{"formula": "tin disulfide (SnS2)", "sg": "Ibam, orthorhombic", "xc": "HSE06+D3", "computed smallest direct gap [eV]": 3.04, "ρ [g/cm³]": 3.70, "energy relative to the most stable decomposition products [meV atom⁻¹]": 171, "experiment": "SnS2 (P-3m1): smallest direct gap = 2.88 eV (optical measurement); SnS2 (berndtite (beta), P-3m1): density = 4.46 g/cm³"}
{"formula": "Zn4Se3S", "sg": "I-42m", "case": "temperature: 300", "xc": "r2SCAN+rVV10", "c-axis κ_lat at 300 K from first-principles Boltzmann transport (r²SCAN) [W m⁻¹ K⁻¹]": 17.55}
{"formula": "double perovskite strontium zinc tungstate(11-3) surface", "sg": "P21/c, monoclinic", "xc": "r2SCAN", "E_surf [J/m²]": 1.1}
{"formula": "GeAsSe", "sg": "C2/m", "case": "(100) surface", "xc": "r2SCAN+rVV10", "E_surf [J/m²]": 0.2}
{"formula": "AgMg2AlTe4 (silver magnesium aluminum telluride)", "sg": "I-42m, tetragonal", "xc": "r2SCAN", "maximum directional lattice thermal conductivity at 300 K from the Boltzmann transport equation with r2SCAN [W m⁻¹ K⁻¹]": 2.90}
{"formula": "TlHo5Te4 (thallium holmium telluride)", "sg": "I4/m, tetragonal", "xc": "r2SCAN", "width of the energy window where the principal components of Re ε differ in sign [eV]": 0.00, "CIELAB chroma": 8, "CIE 1976 lightness (L*)": 67.9, "redness (a*)": 0.00, "b* value": 8, "minimum principal-axis plasma energy ħω_p,min [eV]": 3.39}
{"formula": "cubic perovskite strontium manganite", "xc": "r2SCAN+U", "remark": "without scattering by spins", "lattice thermal conductivity along the a axis at 300 K from the Boltzmann transport equation with r2SCAN+U [W m⁻¹ K⁻¹]": 8.24, "lattice thermal conductivity along the b axis at 300 K (BTE, r2SCAN+U) [W m⁻¹ K⁻¹]": 8.24, "r²SCAN+U Boltzmann transport lattice thermal conductivity κ_lat along [001] at 300 K [W m⁻¹ K⁻¹]": 8.24, "maximum directional κ_L at 300 K from the r2SCAN+U phonon Boltzmann transport equation [W m⁻¹ K⁻¹]": 8.24, "directionally averaged isotopically pure lattice thermal conductivity κ_lat at 300 K from the Boltzmann transport equation with r²SCAN+U [W m⁻¹ K⁻¹]": 8.25}
{"formula": "magnesium germanium arsenide (MgGeAs2)", "sg": "I-42d, tetragonal", "case": "compare: mixture", "xc": "RPBE", "GGA-RPBE atomic volume [Å^3/atom]": 26.26, "E_form (GGA-RPBE) [eV atom⁻¹]": -0.248}
{"formula": "Pd5Se4 (palladium selenide)", "sg": "P21/c, monoclinic", "case": "(10-1)-oriented surface", "xc": "r2SCAN", "E_surf [J/m²]": 0.7}
{"formula": "C4N6(100) surface", "sg": "Cmce, orthorhombic", "xc": "r2SCAN", "E_surf [J/m²]": 0.0}
{"formula": "CdI2-type GeI2", "sg": "P-3m1", "case": "(0001) surface", "xc": "r2SCAN+rVV10", "ionization energy [eV]": 6.0}
{"formula": "TmCuTe2 (thulium copper telluride)", "sg": "R-3m, rhombohedral", "xc": "Boltzmann equation in the hybrid HSE06", "κ_C/(κ_P + κ_C) at 300 K (phonon BTE, HSE06) [%]": 3.00, "lattice thermal conductivity anisotropy ratio κ_max/κ_min at 300 K (BTE, HSE06)": 1.14, "κ_L along the lowest-κ direction at 300 K (HSE06, BTE) [W m⁻¹ K⁻¹]": 2.40, "average phonon linewidth-to-frequency ratio at 300 K from the Boltzmann transport equation with HSE06 [%]": 4.20, "HSE06-BTE ⟨κ_l⟩ at 300 K [W m⁻¹ K⁻¹]": 2.51, "HSE06 mean lattice thermal conductivity κ_lat at 300 K including boundary scattering in 20 nm grains [W m⁻¹ K⁻¹]": 1.04}
{"formula": "AgMg2GaSe4 (silver magnesium gallium selenide)", "sg": "I-42m, tetragonal", "xc": "r2SCAN", "computed band gap [eV]": 2.0}
{"formula": "ErCuSe2 (erbium copper selenide)", "sg": "P3m1, trigonal", "xc": "r2SCANh", "V/N [Å^3/atom]": 23}
{"formula": "La2Ni4ZnSi3 (lanthanum nickel zinc silicide)", "sg": "P4mm, tetragonal", "xc": "r2SCAN", "remark": "the magnetic order is undecided", "max. atomic moment [μB]": 0.40, "net magnetization [T]": 0.06, "absolute spin polarisation at the Fermi level [%]": 13, "energy of the lowest non-ferromagnetic order relative to the ferromagnetic state [meV per magnetic atom]": 0.0}
{"formula": "Ga4Sb2S9", "sg": "P-3c1, trigonal", "xc": "perturbation theory (r2SCAN)", "ε_∞ used in AMSET": 12.4}
{"formula": "Zn2GeS4", "sg": "I-42m, tetragonal", "xc": "r2SCAN", "G [GPa]": 28, "tensile modulus [GPa]": 69}
{"formula": "Rb4HfO4", "sg": "P-1", "case": "temperature: 300", "xc": "r2SCAN", "c-axis κ_lat at 300 K from first-principles Boltzmann transport (r²SCAN) [W m⁻¹ K⁻¹]": 0.85}
{"formula": "MgCd2Se2S", "sg": "Cmc21", "case": "temperature: 300", "xc": "HSE06", "component of the lattice thermal conductivity tensor along c at 300 K (DFT-HSE06, BTE) [W m⁻¹ K⁻¹]": 5.47}
{"formula": "Th2NiIr", "sg": "P21/m", "xc": "phonons alone in r2SCAN, at 300 K", "electron mean free path λ at 300 K (r2SCAN) [nm]": 8.0}
{"formula": "InSiSe3", "sg": "P-31m, trigonal", "xc": "r2SCAN+rVV10", "ρ [g/cm³]": 5.05, "energy relative to the most stable decomposition products [meV atom⁻¹]": -52, "cohesive energy of the solid [eV atom⁻¹]": 3.73}
{"formula": "SrGe2O5", "sg": "Cmce, orthorhombic", "xc": "r2SCAN", "G [GPa]": 67, "tensile modulus [GPa]": 169}
{"formula": "PdTeBr2", "sg": "P-1", "case": "temperature: 300", "xc": "HSE06+D3", "component of the lattice thermal conductivity tensor along c at 300 K (DFT-HSE06, BTE) [W m⁻¹ K⁻¹]": 1.09}
{"formula": "BaGdCl5 (barium gadolinium chloride)", "sg": "C2/c, monoclinic", "xc": "r2SCAN+rVV10", "Λ_50 at 300 K (phonon BTE, r2SCAN) [nm]": 6.2, "r2SCAN BTE 4ph share of heat-carrying phonon scattering at T = 300 K [%]": 17.8}
{"formula": "ScTa2O6 (scandium tantalum oxide)", "sg": "P321, trigonal", "xc": "r2SCAN", "ρ [g/cm³]": 8.05, "energy relative to the most stable decomposition products [meV atom⁻¹]": 101, "cohesive energy of the solid [eV atom⁻¹]": 7.29, "DOS at the Fermi level [per eV per atom]": 0.33}
{"formula": "CaMg4Ir intermetallic", "sg": "Pmma, orthorhombic", "case": "(001)-oriented surface", "xc": "PBEsol", "E_surf [J/m²]": 0.8}
{"formula": "SiPN3", "sg": "P21, monoclinic", "xc": "HSE06", "computed smallest direct gap [eV]": 5.89, "ρ [g/cm³]": 3.00, "energy relative to the most stable decomposition products [meV atom⁻¹]": 15}
{"formula": "NiAs-type IrSb(21-30) surface", "xc": "r2SCAN", "work function φ [eV]": 4.9}
{"formula": "SrBiFeTiO6", "sg": "R3, rhombohedral", "case": "temperature: 300", "xc": "Boltzmann equation in the hybrid HSE06", "average phonon linewidth-to-frequency ratio at 300 K from the Boltzmann transport equation with HSE06 [%]": 4.09, "κ_C/(κ_P + κ_C) at 300 K (phonon BTE, HSE06) [%]": 21.23}
{"formula": "Ca2AlO4 (calcium aluminum oxide)", "sg": "I4/mmm, tetragonal", "case": "(001)-oriented surface", "xc": "r2SCAN", "work function φ [eV]": 4.8}
{"formula": "NaCaNdF6 (sodium calcium neodymium fluoride)", "sg": "P3, trigonal", "xc": "r2SCAN", "B_0 [GPa]": 83}
{"formula": "Bi4GeTe7", "sg": "P-3m1, trigonal", "xc": "HSE06+D3", "V/N [Å^3/atom]": 31}